DFT results

| crystal | symmetry | observed | theory | volume [Å³/atom] |
|---|---|---|---|---|
| TiClF3 | I4mm | - | rev-vdW-DF2 | 18 |
| LaIrB | I41md | - | PBE | 18 |
| cubic CsGeI3 | Pm-3m | CsGeI3 (R3m): volume 42.79 Å³/atom (293 K, diffraction) | r2SCAN+rVV10 | 41 |
| K2O2 | Cmce | volume 19.10 Å³/atom (diffraction) | r2SCAN+rVV10 | 18 |
| ThIrSn | P-62m | - | r2SCAN | 23 |
| rubidium dichloroiodate (RbICl2) | P21/c | - | r2SCAN+rVV10 | 34 |
| GaTeI | Pnnm | - | HSE06+D3 | 33 |
| CuInSi2As4 | P-42m | - | HSE06 | 22 |
| CsSnIBr2 | Pmc21 | - | r2SCAN | 42 |
| LiSr2MgRh | P21/m | - | r2SCAN | 31 |
| Ca3Ir4Al4 | I-43m | - | r2SCAN | 20 |
| NaLi5Sn2 | I41/amd | - | r2SCAN | 19 |
| Mo3O6(BO3)2 | Cm | - | r2SCAN | 14 |
| TiAlB4 | Immm | - | r2SCAN | 8 |
| LiCo2AlO4 | Pmn21 | - | r2SCAN+U | 11 |
| ScHfBeAl3 | R-3m | - | r2SCAN | 16 |